DFT results

ordered W0.25Mo0.75O3 [Pm], uniaxially strained by +2.4% along [100], zero transverse strain / HSE06@PBE / calculated minimum direct band gap 4.320 eV
TaNb5P6 [Imm2], +2.4% biaxial strain in the (010) plane, other dimensions held / DFT-PBE / calculated band gap 0.00 eV
Tl3SbS3 [R3m] / PET-MAD-S 1.6 (machine-learned potential) / formation enthalpy -0.47 eV per atom
InCuAl2O4 [P-6m2] / DFT-PBE (remark: without LO-TO splitting) / maximum zone-center phonon frequency (no LO-TO splitting) 761 cm⁻¹
ordered Sc0.25In0.25Al0.5N [P3m1], ε_biax = -2% in the (10-10) plane / DFT-HSE06 / calculated band gap 2.72 eV
NbTi2MoS8 [P-6m2] / DFT-r2SCAN / average DOS within approximately ±0.4 eV of the Fermi level 0.333 states/eV per atom
ZrSi3O8 [P3m1] / DFT-PBE / theoretical density 2.078 g cm⁻³ / average nearest-neighbour interatomic distance 1.648 Å / unit-cell edge length a 5.469 Å / cell length c 9.364 Å / mean bond length between the Zr site and its 4 nearest neighbours 1.929 Å
Sr4Fe6TeO16 [Fmm2] / PBE+U / formation enthalpy -2.13 eV per atom
2H-CuScO2 [P63/mmc] / DFT-PBE / mean atomic volume 13.0 Å³ per atom [experiment: volume = 12.79 Å³/atom (300 K, diffraction)]
NbAl5 [P6_322] / WC (remark: doubtful) / average DOS within approximately ±0.4 eV of the Fermi level 0.501 states/eV per atom
PtS (platinum monosulfide) [P4_2/mmc], [110]–[001] shear strain: +1.8% / GFN1-xTB (tight binding) (remark: doubtful: it relaxed to a cell whose proportions differ from the given one's by over 8%; without LO-TO splitting) / maximum zone-center phonon frequency (no LO-TO splitting) 370 cm⁻¹
ZnHfF6 [Fm-3m], ε_biax = -1.2% in the (110) plane / DFT-PBE / theoretical density 4.466 g cm⁻³ / average nearest-neighbour interatomic distance 2.013 Å / minimum first-shell coordination distance d_min of Zn 2.009 Å / longest Zn–neighbour distance in the first coordination sphere 2.053 Å / strain component in the direction normal to (110) 1.249 %
CdZn2STe2 [Cm] / DFT-PBEsol / mean atomic volume 26.5 Å³ per atom
rock-salt barium sulphide [Fm-3m], pressurized to 1 GPa / GW (G0W0@LDA) / calculated minimum direct band gap 3.731 eV [experiment: BaS (NaCl type, Fm-3m) at ambient pressure: smallest direct gap = 3.94 eV (single crystal, 2 K, direct gap at X point)]
HgS (mercuric sulfide) [P6_3mc] / LAK / mean atomic volume 27.7 Å³ per atom [experiment: HgS (F-43m): volume = 25.05 Å³/atom (diffraction)]
LiAs [P63/mmc] / SCAN (remark: doubtful) / average DOS within approximately ±0.2 eV of the Fermi level 0.341 states/eV per atom
ordered Ta0.5Nb0.5Sb [P1], P1-type order, 69% pairs of dissimilar atoms / DFT-PBEsol / calculated band gap 0.00 eV
ordered NiGe0.5Si0.5 [Pmc2_1], [010]–[001] shear strain: +6.75% / DFT-PBE / calculated band gap 0.00 eV
GeTiO4 [F-43m] / DFT-PBE (remark: doubtful) / lowest zone-center optical phonon frequency (negative if imaginary) -59.35 cm⁻¹
TaVS2Se2 [P3m1], cell parameters taken from TaMoS2Se2 / DFT (LDA) / calculated band gap 0.00 eV
Mn4FeNi5 [P4/mmm] / PET-OMat-S (machine-learned potential) / C44 102.9 GPa
Mn6Zn2BN [P4/mmm] / DFT-PBE / formation enthalpy -0.09 eV per atom
GaB5N4P2 [Amm2] / DFT (LDA) / mean atomic volume 11.8 Å³ per atom
ordered Hf0.25Ti0.75O2 [C2/m], ε_biax = -2% in the (100) plane / DFT-PBEsol / longest Ti–neighbour distance in the first coordination sphere 2.019 Å / strain component in the direction normal to (100) 2.537 %